crystal; symmetry; case; functional; atomic volume [A^3/atom]; expt.
Pd3RuGe2Si2; P4mm, no. 99; -; PET-OMat-S (machine-learned potential); 14.9; -
SrAuAs; P-6m2; -; DFT-PBEsol; 24.2; -
ZnTiH6; Fm-3m; -; PET-MAD-S 1.6 (machine-learned potential); 11.2; -
NbVZrSb; I4/mmm, no. 139; -; DFT-r2SCAN; 18.8; -
Mo3W5; Im-3m; -; DFT-PBEsol; 15.6; -
Ga4Co5Fe; P4/mmm, no. 123; +1.6% biaxial strain in the (100) plane; DFT-PBEsol; 11.5; -
BiIn3Ag8; R3m, no. 160; -; r²SCAN+SOC; 20.5; -
Ga3InCo2Y4; Cm, no. 8; -1.5% uniaxial strain along [010]; DFT-PBEsol; 20.4; -
scheelite-type NaO4I; -; +0.5% biaxial strain in the (001) plane; DFT-PBEsol; 14.0; unstrained NaO4I (I41/a): volume 14.18 Å³/atom (diffraction)
Pt5Mo3; Pbam, no. 55; -; BEEF-vdW; 15.7; -
PbSi5; Fmm2; at 1 GPa; PET-OMat-S (machine-learned potential); 24.3; -
HgBeSi2As4; I-4, no. 82; -; DFT-PBEsol; 21.2; -
pyrite-type PtN2; -; -1% biaxial strain in the (111) plane; PET-MAD-S 1.6 (machine-learned potential); 9.3; -
Cd2OTe; I-42d, no. 122; -; PET-OMAD-S (machine-learned potential); 23.4; -
Sr4Te3; R-3m; -1.6% uniaxial strain along [1-100]; DFT-PBEsol; 39.2; -
CS14; R-3m, no. 166; at 4.5 GPa; PET-OMat-S+D3(BJ) (machine-learned potential); 20.3; CS14 (R-3m) at ambient pressure: volume 25.30 Å³/atom (diffraction)